| Formula | Space group | Case | experimental value | Method | Remark | Result |
|---|---|---|---|---|---|---|
| Nb₆Ta | I4/mmm | (100) face, film thickness 8.2 Å | - | r²SCAN | - | mean nearest-neighbour distance 2.754 Å; height difference between the highest and lowest nuclei in the film 6.232 Å; shortest interatomic distance d_min 2.718 Å |
| Al₇Ag₃ | C2/m | - | - | PET-OMAD-S (machine-learned potential) | - | modulus of rigidity (Hill average) 26.49 GPa; aggregate Young's modulus Y (VRH) 72.41 GPa; polycrystalline Poisson's ratio ν (Hill average) 0.367; v_L (polycrystal) 4.897 km/s; polycrystalline transverse sound velocity 2.248 km/s; Debye temperature derived from elastic moduli 297.8 K |
| Ir₅Ti₄Sc | P4/mmm | - | - | PBEsol | - | near-Fermi-level density of states (DOS, window half-width ≈ 0.2 eV) 0.824 states/eV per atom |
| TaTi₂Si₆ | C222 | vanadium at the tantalum position, substituted fraction x = 1/4 | - | r²SCAN | - | substitutional energy 0.21 eV |
| Ta2NbMo3Co15Pt3 | P1 | - | - | PBEsol | - | enthalpy of formation -0.23 eV/atom |
| NbTaAsP | Pc | neutral phosphorus vacancy (V_P) (next to 4 Nb and 2 Ta), supercell of 32 atoms | - | HSE06 | - | calculated HOMO-LUMO gap 0.000 eV |
| AlTa₄Ge | I422 | bismuth at the germanium position (Bi_Ge), substituted fraction x = 1/4 | - | PET-OMat-S (machine-learned potential) | - | substitutional energy 3.44 eV |
| TaSn3S2Se6 | P2/m | - | - | r2SCAN+D3(BJ) | - | near-Fermi-level density of states (DOS, window half-width ≈ 0.4 eV) 0.189 states/eV per atom |
| GaIr₂YSi | P4/nmm | (100) face, film thickness 4.1 Å | - | HSE12s | doubtful | electron work function 4.21 eV |
| SnGe₅S₃Te₃ | P1 | aluminum at the germanium position (Al_Ge) (site 3 of 5), substituted fraction x = 1/10 | - | PET-OMat-S (machine-learned potential) | - | substitutional energy -0.56 eV |
| PtFe₃ | I4/mmm | - | PtFe3 (Pm-3m): volume 14.49 Å³/atom (diffraction) | MACE-MPA-0 (machine-learned potential) | doubtful: it relaxed to a cell whose proportions differ from the given one's by over 8% | average volume per atom 13.1 A^3/atom |
| L10 NiFe | P4/mmm | (110) face, film thickness 10.5 Å | - | PBEsol | doubtful | spin polarisation near the Fermi level -49.94 % |